Within GFN1-xTB (tight binding), monoclinic Si3CGe2 in Cm (ε_biax = +2% in the (010) plane) is found to have an average DOS within approximately ±0.4 eV of the Fermi level of 0.143 states/eV per atom, a strain energy Es of 9.113 meV atom⁻¹ and a mean in-plane stress σ∥ (positive = tensile) of 3.832 GPa. WIr3O8 in P2/m was studied in PBEsol, where its formation energy per atom equals -1.15 eV atom⁻¹. Within PBEsol, SmS in Fm-3m (+2% uniaxial strain along [110]) is found to have a crystal density of 6.522 g/cm³, an average nearest-neighbour interatomic distance of 2.843 Å, a shortest center-to-vertex distance in the Sm coordination polyhedron of 2.843 Å, a distance from Sm to its farthest first-shell neighbor of 2.859 Å and an avg. transverse strain εT of -0.520 %. In the lab, unstrained SmS (Fm-3m) shows a density of 5.69 g/cm³. Within PBEsol, tetragonal ordered Ba0.5Ca0.5NbO3 in P4/mmm (at 10 gigapascals) is found to have a cell volume per atom of 12.4 Å3/atom. FeCoMn in P3m1 was studied in r2SCAN, where its magnetization M equals 2.15 μ_B/atom. Within LDA, hexagonal FeNiGe in P6_3/mmc (ε_biax = +0.8% in the (11-20) plane) is found to have a computed energy gap of 0.00 eV. Within PBEsol, HfSnO4 in P21/c is found to have a mean Sn-site bond distance (CN = 6) of 2.076 Å. Within PBEsol, 2H-CuAlO2 in P63/mmc (at 15 GPa) is found to have a cell volume per atom of 9.2 Å3/atom. In the lab, CuAlO2 (P63/mmc) at ambient pressure shows a volume of 9.99 Å³/atom (diffraction). Within PBE0@PBE, a two-dimensional structure of In6Se5S (+1% in-plane biaxial strain) (remark: doubtful) is found to have an ionization potential (IP) of 6.72 eV. Within MS2, monoclinic ordered Hf0.25Ti0.75Si in Pm is found to have an average DOS within approximately ±0.4 eV of the Fermi level of 0.352 states/eV per atom. trigonal HfSiC2 in P3m1 was studied in r2SCAN (remark: doubtful: it includes the strain energy of another functional's geometry), where its formation energy per atom equals -0.19 eV atom⁻¹. trigonal Pb2CGe in P3m1 was studied in LDA, where its formation energy per atom equals 1.03 eV atom⁻¹. Within PBEsol, tetragonal KCuTiN2 in P-4m2 (remark: without LO-TO splitting) is found to have a highest-frequency Γ mode without LO–TO splitting of 542 1/cm. tetragonal ordered Hf0.25Ti0.75O2 in P-4m2 (shear strain of +6.75% between the [110] and [001] directions) was studied in GFN1-xTB (tight binding) (remark: doubtful: the cells may differ in a second way, such as a distortion that only some of them made, so their differences needn't come from the stated change), where its strain energy Es equals -4.873 meV atom⁻¹. InGaScAlO6 in Cm (+2.4% biaxial strain in the (001) plane) was studied in PBEsol, where its cell volume per atom equals 12.2 Å3/atom. fct CoPt was studied in SCAN, where its average DOS within approximately ±0.2 eV of the Fermi level equals 0.719 states/eV per atom, its DOS spin polarization near EF equals -58.50 % and its largest on-site spin moment equals 2.196 μ_B. As measured, it has an ordered moment of 1.7 μB (for Co, on a powder). Within PBE+U, tetragonal EuLaNiGa7 in P4mm is found to have an a of 4.330 Å and a lattice parameter c of 10.68 Å. trigonal PbZnSeTe in P3m1 was studied in PET-MAD-S 1.6 (machine-learned potential), where its cell volume per atom equals 33.8 Å3/atom. Within PBEsol, MgCl2 in Pnnm is found to have a lowest zone-center optical phonon frequency (negative if imaginary) of 58.06 1/cm. CuPt-ordered GaP0.5As0.5 was studied in PBEsol, where its crystal density equals 4.772 g/cm³, its average nearest-neighbour interatomic distance equals 2.379 Å, its a equals 3.922 Å, its lattice parameter c equals 19.23 Å and its mean Ga-site bond distance (CN = 4) equals 2.403 Å. cubic Ba2YPaO6 in Fm-3m was studied in PBEsol (remark: doubtful: the result may have an error that comes from the set-up or the analysis), where its directionally averaged hole effective mass (harmonic mean) equals 0.965 m0. orthorhombic HfZr2NbS8 in Pmm2 was studied in SCAN, where its average DOS within approximately ±0.4 eV of the Fermi level equals 0.200 states/eV per atom. Sn in P43212 was studied in PET-OMat-S (machine-learned potential), where its cell volume per atom equals 31.7 Å3/atom. Experimentally, Sn (I41/amd) has a volume of 27.06 Å³/atom (298 K, diffraction). monoclinic ordered AlTe0.25Se0.375S0.375 in Cm (ε_biax = -0.75% in the (100) plane) was studied in rev-vdW-DF2, where its average electron effective mass equals 0.46 m0.